{"formula": "BiN2F5", "sg": "Immm", "xc": "HSE06+D3(BJ)", "heat of formation [eV atom⁻¹]": -1.34}
{"formula": "Cs2PtP2", "sg": "Cmcm", "xc": "HSE06 hybrid DFT", "remark": "doubtful: it includes the strain energy of another functional's geometry", "heat of formation [eV atom⁻¹]": -0.65}
{"formula": "Zn2In", "sg": "Pmmn", "xc": "DFT-LDA", "heat of formation [eV atom⁻¹]": 0.14}
{"formula": "Zn6SSe5", "sg": "P3m1", "xc": "r2SCAN meta-GGA", "heat of formation [eV atom⁻¹]": -0.86}
{"formula": "HfZr3Pd2", "sg": "P4mm", "xc": "vdW-DF-cx", "heat of formation [eV atom⁻¹]": -0.51}
{"formula": "AgCNS", "sg": "R3m", "xc": "PET-MAD-S 1.6 (machine-learned potential)", "heat of formation [eV atom⁻¹]": 0.18, "experimental value": "AgCNS (C2/c): formation enthalpy = 0.228 eV/atom (298 K)"}
{"formula": "Sn2Si", "sg": "Imma", "xc": "DFT (PBEsol)", "heat of formation [eV atom⁻¹]": 0.11}
{"formula": "NbPt2S2Se4", "sg": "P3m1", "xc": "optB88-vdW", "remark": "doubtful: it includes the strain energy of another functional's geometry", "heat of formation [eV atom⁻¹]": -0.56}
{"formula": "Co4Ni3Pt3Cu2", "sg": "I4/mmm", "xc": "r2SCAN+rVV10", "heat of formation [eV atom⁻¹]": -0.10}
{"formula": "Ge3SnTe4", "sg": "I-42m", "xc": "rVV10", "remark": "doubtful: it includes the strain energy of another functional's geometry", "heat of formation [eV atom⁻¹]": 0.13}
{"formula": "La4Se3OAt4", "sg": "Cm", "xc": "HSE06+D3(BJ)", "heat of formation [eV atom⁻¹]": -2.17}
{"formula": "CsRbSr2P2", "sg": "P4mm", "xc": "DFT (PBEsol)", "heat of formation [eV atom⁻¹]": -0.72}
{"formula": "Cu2AuBiSe4", "sg": "I-42m", "xc": "DFT (PBEsol)", "heat of formation [eV atom⁻¹]": -0.08}
{"formula": "NiCuAs", "sg": "F-43m", "xc": "DFT-LDA", "heat of formation [eV atom⁻¹]": -0.08}
{"formula": "Zr3RhNi2", "sg": "P4/mmm", "xc": "AM05", "remark": "doubtful: it includes the strain energy of another functional's geometry", "heat of formation [eV atom⁻¹]": -0.47}
{"formula": "Pb4HgS3Se2", "sg": "I4mm", "xc": "r2SCAN meta-GGA", "heat of formation [eV atom⁻¹]": -0.55}